Simulation summary

[PBEsol] B1 sodium iodide: calculated widest gap near the Fermi level = 3.603 eV, calculated gap between filled and empty levels = 3.603 eV; vs experiment: band gap = 5.9 eV (300 K, Tl-activated scintillator)
[r2SCAN] Y2PCl3 (P4/mmm, tetragonal), Ge atom occupying a P lattice site, 1 out of 4 (remark: doubtful): density of states within about 0.4 eV of the Fermi level = 0.160 states/eV per atom
[LDA] Cs3RbPd2Bi2As2 (Amm2, orthorhombic): energy of formation = -0.51 eV/atom
[rSCAN] WMoSe4 (C2/m, monoclinic), isolated sheet, 2-layer: ionization energy = 5.30 eV
[PBE] scandium monoselenide, thin film exposing the (001) face, roughly 8 Å in thickness, outermost Sc sites occupied by Mn: density of states within about 0.2 eV of the Fermi level = 0.382 states/eV per atom, spin polarisation near the Fermi level = -51.46 %, largest spin moment on one atom = 4.069 μB
[r2SCAN+D3(BJ)] In2Al2SSe3 (P3m1, trigonal): volume = 26.1 Å³/atom
[LDA] InGa2Al2As5 (Imm2, orthorhombic): mean electron mass = 0.05 m_e
[PBEsol] BiMn2SbO6 (R3, rhombohedral), neutral Mn vacancy (site 1 of 2), 30-atom simulation cell: mean outward shift of the defect site's first shell of neighbours = 0.226 Å, largest shift of a host atom = 0.674 Å
[rev-vdW-DF2] MoTeSe (C2/m): hole mass (harmonic mean over directions) = 1.312 m_e
[PBEsol] NaTl (Fd-3m), (001) surface, 17.3 Å film (remark: doubtful: it includes the strain energy of another functional's geometry): surface energy = 0.44 J/m2
[PBE+D3(BJ)] lime (calcium oxide): calculated band gap = 3.62 eV; vs experiment: band gap = 7.0 eV
[PBEsol] (001)-oriented B1 yttrium arsenide surface, slab thickness = 17.2 Å: surface energy = 0.77 J/m2
[PBEsol] (100)-oriented tetragonal zirconia surface, slab thickness = 5.4 Å: electron affinity = 2.18 eV; vs experiment: ZrO2 (phase not stated): electron affinity = 2.07 eV
[r2SCAN] (11-20)-oriented PbSiGe2 surface (P3m1, trigonal), slab thickness = 10.4 Å (remark: doubtful: it includes the strain energy of another functional's geometry): surface energy = 0.71 J/m2
[r2SCAN] (10-10)-oriented hcp strontium surface (P6_3/mmc, hexagonal), slab thickness = 3.6 Å: surface energy = 0.40 J/m2
[PBE] (100)-oriented hafnium titanate surface (I-4m2, tetragonal), slab thickness = 7.8 Å: electron affinity = 3.89 eV